* Y2S3 (Fddd, No. 70), -2% biaxial strain in the (001) plane: HSE06 calculated bandgap energy 2.56 eV [measured: unstrained Y2S3 (monoclinic, P21/m): band gap 2.58 eV]
* TlI-type SnS, +1% biaxial strain in the (001) plane: TASK calculated bandgap energy 0.98 eV [measured: unstrained SnS (orthorhombic, Pnma): band gap 1.07 eV (ceramic)]
* LaInH6 (R-3m, No. 166), on the lattice of LaRhH6: PBEsol calculated bandgap energy 0.00 eV
* LaZnGa3 (I-4m2, No. 119): HSE06 calculated bandgap energy 0.00 eV
* Zn3SeTe2 (C222), -0.75% biaxial strain in the (001) plane: PBE0 calculated bandgap energy 1.88 eV
* C2H4Se2 (Pna21, No. 33): PBEsol+D3(BJ) calculated bandgap energy 1.45 eV
* Ca2SnPbAsP (P4mm, No. 99), +1% biaxial strain in the (001) plane: PBEsol calculated bandgap energy 0.00 eV
* Rb4SnPb3Br12 (I4/m, No. 87): PBEsol calculated bandgap energy 1.34 eV
* Fr3Bi (P63/mmc): HSE06 calculated bandgap energy 0.00 eV
* Ge3S4Te2 (P3m1), +0.5% biaxial strain in the (0001) plane: r2SCAN+D3(BJ) calculated bandgap energy 0.00 eV
* LiLu2FeO6 (R-3), spins 120° spiral: HSE06 calculated bandgap energy 2.58 eV
* CdZrF6 (R-3): HSE06 calculated bandgap energy 8.17 eV
* TiRu2Al5 (Cm, No. 8): r2SCAN calculated bandgap energy 0.00 eV
* PbTiO3 (Amm2, No. 38): GW (G0W0 from PBE) calculated bandgap energy 3.71 eV
* Ni8Zn (I4/mmm, No. 139): PBEsol+DMFT calculated bandgap energy 0.00 eV
* Fr4NaAg3S4 (C2/m), at 1 GPa: PBEsol calculated bandgap energy 1.69 eV